Computed values

InSbSeTe2 (R3m), two-dimensional structure, layer number N = 1 | PBEsol+D3(BJ) | calculated minimum direct energy gap 0.898 eV
B3 aluminum arsenide | HSE06@PBE | calculated minimum direct energy gap 2.538 eV [expt.: smallest direct gap 2.9 eV (zinc blende, photoresponse of surface barrier contact)]
sinoite (disilicon dinitride oxide) | HSE06@PBE | calculated minimum direct energy gap 6.390 eV
ordered PbS0.5Te0.5 (C2/m) | HSE06@PBE | calculated minimum direct energy gap 0.886 eV
Rb4HCl3 (P4/mmm), (110) surface, 16.1 Å film | HSE06@PBE | calculated minimum direct energy gap 4.047 eV
zinc-blende GaAs (F-43m), (110) surface, 6.1 Å film | GLLB-SC | calculated minimum direct energy gap 1.600 eV [expt.: bulk GaAs (sphalerite, F-43m): band gap 1.43 eV (at Γ)]
SnSiC2 (P63mc), (10-10) surface, 5.8 Å film | HSE06@PBE | calculated minimum direct energy gap 1.084 eV
GaAlInP3 (P3m1) | GGA-PBEsol | calculated minimum direct energy gap 1.058 eV
CuPt-ordered In2AsSb (R3m), (11-20) surface, 8.9 Å film | GGA-PBEsol | calculated minimum direct energy gap 0.725 eV [expt.: InAs0.50Sb0.50 (alloy, zinc blende, F-43m): band gap 0.11 eV (film, 5 K, magneto-infrared transmission)]
Pb4SnSeTe4 (R3m), (11-20) facet, 9.1 Å thick | LDA | calculated minimum direct energy gap 0.816 eV
SnBiSbTe4 (C2/m), two-dimensional structure, layer number N = 1 | HSE06@PBE | calculated minimum direct energy gap 1.014 eV
beta-digallium triselenide (Cc), (010) facet, 18.0 Å thick | LDA | calculated minimum direct energy gap 1.049 eV [expt.: bulk Ga2Se3 (β, Cc): band gap 1.98 eV (300 K, electrical)]
bismuth selenochloride (Pnma) | GGA-PBE | calculated minimum direct energy gap 1.643 eV
Al2AsSb (R3m), (11-20) surface, 6.3 Å film | HSE06@PBE | calculated minimum direct energy gap 0.714 eV
ordered SiAs0.5P0.5 (Cm) | PBE+D4 | calculated minimum direct energy gap 0.779 eV
Ta2O5 (Pmmn), (010) surface, 19.5 Å film | HSE06@PBE | calculated minimum direct energy gap 3.873 eV [expt.: bulk Ta2O5 (Amm2): band gap 4.0 eV (powder, diffuse reflectance)]